{"formula": "Mo₂CrMn₃", "sg": "R3̄m", "case": "under biaxial strain of +1% in the (0001) plane", "xc": "PBEsol", "remark": "without LO-TO splitting", "top optical phonon [cm-1]": 354}
{"formula": "Na3TeF", "sg": "Pm-3m", "case": "+3.6% uniaxial strain along [111], other dimensions held", "xc": "PBEsol", "remark": "without LO-TO splitting", "top optical phonon [cm-1]": 216}
{"formula": "orthorhombic TaNi₃", "xc": "MACE-MPA-0 (machine-learned potential)", "remark": "without LO-TO splitting", "top optical phonon [cm-1]": 228}
{"formula": "PbBe2ZnSe4", "sg": "Pm", "xc": "PET-MAD-S 1.6 (machine-learned potential)", "remark": "without LO-TO splitting", "top optical phonon [cm-1]": 472}
{"formula": "NbRu2Al", "sg": "Fm-3m", "case": "+1.5% uniaxial strain along [111]", "xc": "HISS", "remark": "without LO-TO splitting", "top optical phonon [cm-1]": 322}
{"formula": "InGaAlAs₃", "sg": "P3m1", "xc": "PET-OMat-S (machine-learned potential)", "remark": "without LO-TO splitting", "top optical phonon [cm-1]": 345}
{"formula": "HfRuRhIn", "sg": "F-43m", "xc": "WC", "remark": "without LO-TO splitting", "top optical phonon [cm-1]": 198}
{"formula": "CaOsRuO₆", "sg": "P312", "xc": "r2SCAN", "remark": "doubtful: the cells may be in different spin or electronic states, so their differences needn't come from the stated change; without LO-TO splitting", "top optical phonon [cm-1]": 649}
{"formula": "Ca₂Sn₃O₈", "sg": "C2/m", "case": "uniaxial strain ε = -2% along [010]", "xc": "r2SCAN", "remark": "without LO-TO splitting", "top optical phonon [cm-1]": 636}
{"formula": "double perovskite NaLa₂TaO₆", "case": "uniaxial strain ε = +2% along [100]", "xc": "PBEsol", "remark": "without LO-TO splitting", "top optical phonon [cm-1]": 722}
{"formula": "CsMgBeCl5", "sg": "P1", "xc": "HSE06", "remark": "without LO-TO splitting", "top optical phonon [cm-1]": 638}
{"formula": "MoW₃", "sg": "Immm", "xc": "HSE06", "remark": "without LO-TO splitting", "top optical phonon [cm-1]": 269}
{"formula": "Ge₅Si₃", "sg": "P4̄3m", "xc": "PET-OMat-S (machine-learned potential)", "remark": "without LO-TO splitting", "top optical phonon [cm-1]": 391}
{"formula": "Tl₃Ga₃S₃Te₂Se", "sg": "P31m", "xc": "SevenNet-0+D3(BJ) (machine-learned potential)", "remark": "without LO-TO splitting", "top optical phonon [cm-1]": 237}
{"formula": "CaIrSn", "sg": "P4/nmm", "case": "at a pressure of 1.5 GPa", "xc": "PET-OMAD-S (machine-learned potential)", "remark": "without LO-TO splitting", "top optical phonon [cm-1]": 215}
{"formula": "Co4PtNi", "sg": "P6/mmm", "case": "at 9 GPa", "xc": "r2SCAN", "remark": "without LO-TO splitting", "top optical phonon [cm-1]": 311}
{"formula": "PbO2", "sg": "C2/m", "xc": "PET-OMat-S (machine-learned potential)", "remark": "without LO-TO splitting", "top optical phonon [cm-1]": 575, "experimental value": "PbO2 (P42/mnm): highest zone-centre phonon 653 cm⁻¹ (Raman)"}
{"formula": "NaBrF2", "sg": "P63/mmc", "xc": "PET-OMAD-S (machine-learned potential)", "remark": "without LO-TO splitting", "top optical phonon [cm-1]": 515}
{"formula": "Ta₆Te₃S", "sg": "Amm2", "case": "uniaxial strain ε = -3% along [010]", "xc": "r²SCAN+D3(BJ)", "remark": "without LO-TO splitting", "top optical phonon [cm-1]": 302}
{"formula": "NbAuLi", "sg": "Cmme", "xc": "PBEsol", "remark": "without LO-TO splitting", "top optical phonon [cm-1]": 363}
{"formula": "GaAlS₃", "sg": "R32", "xc": "PBEsol", "remark": "without LO-TO splitting", "top optical phonon [cm-1]": 395}
{"formula": "Mg₄SSe₂Te", "sg": "P4̄m2", "xc": "PET-OMat-S (machine-learned potential)", "remark": "without LO-TO splitting", "top optical phonon [cm-1]": 330}
{"formula": "KLiRbIrH₆", "sg": "F4̄3m", "xc": "PET-OMat-S+D3(BJ) (machine-learned potential)", "remark": "without LO-TO splitting", "top optical phonon [cm-1]": 2232}
{"formula": "CuGa₃P₂Te₂", "sg": "P4̄m2", "case": "at the lattice parameters of CuGa₃P₂Se₂", "xc": "MACE-MPA-0 (machine-learned potential)", "remark": "without LO-TO splitting", "top optical phonon [cm-1]": 391}